DFT results

According to r²SCAN, CaF2-type CoSi₂ (+1% biaxial strain in the (001) plane) has a volume per atom of 12.6 Å^3/atom. Experimentally, unstrained CoSi2 (Fm-3m) has a volume of 12.87 Å³/atom (diffraction).
At the WC level, Ir₃SnV₂ (space group #123) shows an average DOS within approximately ±0.2 eV of the Fermi level of 0.908 states/eV per atom.
At the PBEsol level, SeTe₃Zr₄ (space group #5) shows an E_f of -1.07 eV atom⁻¹.
According to PBEsol, RbLiZnF6 (space group P312) (remark: without LO-TO splitting) has a top zone-centre optical mode of 464 cm-1.
At the LDA level, NaLiClI (space group Cc) (remark: doubtful: it includes the strain energy of another functional's geometry) shows an E_f of -1.68 eV atom⁻¹.
According to MVS, Mg₂NbO₆Sc (space group #146) has a harmonic mean of the directional hole effective masses of 2.044 m_0.
At the HSE06 level, AlCo₂Si (space group #225) (+1.6% biaxial strain in the (110) plane, other dimensions held) shows a calculated electronic band gap of 0.00 eV.
At the r²SCAN+D3(BJ)-ATM level, BaBrLuO₆ (space group #149) shows a lowest optical phonon frequency at Γ (imaginary shown as negative) of 28.43 cm-1, a ⟨ε_∞⟩ of 3.571 and an orientationally averaged refractive index in the long-wavelength limit of 1.890.
At the MACE-MPA-0+D3(BJ) (machine-learned potential) level, AlIn₂LuSSe₅ (space group #1) shows an aggregate shear-wave velocity V_S of 1.907 km s⁻¹ and an elastic-constant Debye temperature T_D of 222.6 K.
According to B3LYP+SOC, BeMg3S4 (space group I-42m) has a calculated minimum direct energy gap of 5.075 eV.
At the HSE06 level, SnGe4SSe4 (space group R3m) shows a volume per atom of 23.8 Å^3/atom.
According to PET-OMat-S (machine-learned potential), BaCu₄Sr (space group #71) has a lowest optical phonon frequency at Γ (imaginary shown as negative) of 59.40 cm-1.
At the r²SCAN level, Nb₅Ni (space group #65) (at 20 GPa) shows a lowest optical phonon frequency at Γ (imaginary shown as negative) of 117.3 cm-1.
According to HSE06, Mg₂O₃Sr (space group #71) has a calculated electronic band gap of 4.98 eV.
At the PBEsol level, MgSr₂Zn (space group #99) shows an E_f of -0.03 eV atom⁻¹.
According to HSE06, InAl3Sb4 (space group P3m1) (+1% biaxial strain in the (11-20) plane) has an ε_zz (z normal to the (112̄0) plane) of -0.598 %.
At the PBEsol level, Br₆Fr₂InTl (space group #225) shows a volume per atom of 38.1 Å^3/atom.
At the WC level, BaBi₂Ca₂ (space group #164) shows a calculated electronic band gap of 1.02 eV.
At the MACE-MPA-0 (machine-learned potential) level, Mo₆Ta₂TiZr (space group #38) shows a bulk modulus K of 223 GPa.
At the r²SCAN level, WC-type BRu (+3.6% biaxial strain in the (11-20) plane, other dimensions held) shows an average DOS within approximately ±0.2 eV of the Fermi level of 0.286 states/eV per atom, an avg. Fermi velocity v_F of 6.440 10⁵ m/s, an elastic strain energy of 61.51 meV atom⁻¹ and a ⟨σ_∥⟩ (tension positive) of 24.97 GPa.
According to PBEsol, NbTi3Sb2P2 (space group P3m1) has a second-order elastic constant C33 of 203.8 GPa, a second-order elastic constant C44 of 127.7 GPa, a Poisson's ratio (Hill) of 0.249, a polycrystalline P-wave velocity of 6.125 km s⁻¹, an aggregate shear-wave velocity V_S of 3.543 km s⁻¹ and an elastic-constant Debye temperature T_D of 449.6 K.
According to PET-OMat-S (machine-learned potential), rutile O₂V (space group #136) (+2% uniaxial strain along [110], other dimensions held) (remark: doubtful: it relaxed to a cell whose proportions differ from the given one's by over 8%) has an elastic strain energy of 5.811 meV atom⁻¹ and a longitudinal stress in uniaxial tension (+) or compression (−) of 8.712 GPa.
According to HLE17, ScBiSbInO6 (space group R3) has a conduction-band effective mass of 0.82 m_0.
According to r²SCAN+D3(BJ), AgCu₂FrSe₂ (space group #12) (+2% biaxial strain in the (010) plane, other dimensions held) has a static k value of 6.5.